{"compound": "Se1 Zn1", "space_group": "P4/nmm, tetragonal", "system": "-3% equibiaxial strain in (001)", "method": "revPBE+D3(BJ)", "computed minimum direct band gap [eV]": 1.600, "measured": "unstrained Se1 Zn1 (F-43m): band gap = 2.58 eV (298 K)"}
{"compound": "As2 S6 Sn1 Tl2", "space_group": "P-3, trigonal", "system": "-1.2% equibiaxial strain in (0001)", "method": "LDA", "computed minimum direct band gap [eV]": 1.072, "measured": "unstrained As2 S6 Sn1 Tl2 (P-3): band gap = 1.68 eV (powder, diffuse reflectance)"}
{"compound": "Sb2Ge3O9", "system": "sheet, +1.5% uniaxial strain in its plane, at right angles to a shortest lattice vector", "method": "PBE0@PBE", "computed minimum direct band gap [eV]": 6.374}
{"compound": "C1 Hf1 Li4 O6", "space_group": "C2, monoclinic", "method": "PBE0", "computed minimum direct band gap [eV]": 7.021}
{"compound": "hexagonal diamond Si", "method": "HSE", "computed minimum direct band gap [eV]": 1.726, "measured": "Si (Fd-3m): smallest direct gap = 3.4 eV (298 K, at Γ)"}
{"compound": "ordered In0.5Ga0.5P", "space_group": "P3m1, trigonal", "method": "vdW-DF-cx", "computed minimum direct band gap [eV]": 0.735, "measured": "In0.5Ga0.5P (alloy, F-43m): band gap = 1.9 eV (298 K, direct, random alloy (disordered Ga/In))"}
{"compound": "Pb3Hg3Sb2WO14", "space_group": "P321", "method": "HSE06@PBE", "computed minimum direct band gap [eV]": 3.127}
{"compound": "Na2Pb2Cl3I3", "space_group": "P-4m2", "method": "PBEsol+D3(BJ)", "computed minimum direct band gap [eV]": 2.079}
{"compound": "wurtzite AlP", "space_group": "P6_3mc, hexagonal", "method": "HSE", "computed minimum direct band gap [eV]": 3.172, "measured": "AlP (zincblende, F-43m): smallest direct gap = 3.62 eV (298 K)"}
{"compound": "ordered Mg0.5Zn0.5O", "space_group": "P3m1, trigonal", "method": "PBE0@PBE", "computed minimum direct band gap [eV]": 4.885, "measured": "Mg0.5Zn0.5O (alloy, P63mc): band gap = 4.5 eV (film)"}
{"compound": "cubic Ba2BiTaO6", "space_group": "Fm-3m", "system": "-0.75% uniaxial strain along [001]", "method": "HSE06@PBE", "computed minimum direct band gap [eV]": 3.829, "measured": "Ba2BiTaO6 (R-3): band gap = 3.2 eV (film, 40 nm, optical absorption)"}
{"compound": "SnSiO4", "space_group": "C2", "system": "-2.4% biaxial strain in the (010) plane", "method": "GGA-PBE", "computed minimum direct band gap [eV]": 2.564}
{"compound": "Ge1 O4 Te1", "space_group": "Cmmm, orthorhombic", "method": "HSE06@PBE", "computed minimum direct band gap [eV]": 2.578}
{"compound": "ordered TiPtSi0.5Ge0.5", "space_group": "P-4m2, tetragonal", "system": "ε_[100] = -2.4%, uniaxial", "method": "HSE", "computed minimum direct band gap [eV]": 1.514}
{"compound": "zinc-blende GeC", "space_group": "F-43m, cubic", "system": "ε_[111] = +1.2%, uniaxial", "method": "LDA", "computed minimum direct band gap [eV]": 3.038}
{"compound": "B4P3N", "space_group": "P-43m", "method": "HSE", "computed minimum direct band gap [eV]": 1.393}
{"compound": "Bi1 P1 Se4", "space_group": "Cmcm, orthorhombic", "method": "r²SCAN", "computed minimum direct band gap [eV]": 0.599}
{"compound": "1T-SnSe2", "space_group": "P-3m1, trigonal", "method": "GW (G0W0 from PBE)", "computed minimum direct band gap [eV]": 1.363, "measured": "smallest direct gap = 1.62 eV (optical measurement)"}
{"compound": "alpha-quartz SiO2", "space_group": "P3_221, trigonal", "system": "pressurized to 8 GPa", "method": "GGA-PBE", "computed minimum direct band gap [eV]": 6.484, "measured": "SiO2 (P42/mnm) at ambient pressure: optical gap = 8.75 eV (single crystal, 290 K, optical absorption threshold)"}
{"compound": "C1 Mg1 Se1 Zr1", "space_group": "P3m1, trigonal", "method": "GW (G0W0 from LDA)", "computed minimum direct band gap [eV]": 1.617}
{"compound": "K1 O6 Sc1 Zr2", "space_group": "Amm2, orthorhombic", "method": "GGA-PBEsol", "computed minimum direct band gap [eV]": 3.800}
{"compound": "delafossite AgAlO2", "space_group": "R-3m, rhombohedral", "method": "HSE", "computed minimum direct band gap [eV]": 4.441}
{"compound": "As2 Ga1 Sc1", "space_group": "P3m1, trigonal", "system": "pressurized to 4 GPa", "method": "GGA-PBE", "computed minimum direct band gap [eV]": 1.085}
{"compound": "Mg2SiGeO6", "space_group": "Cm", "system": "+1.12% shear strain between [010] and [100]", "method": "LDA", "computed minimum direct band gap [eV]": 3.245}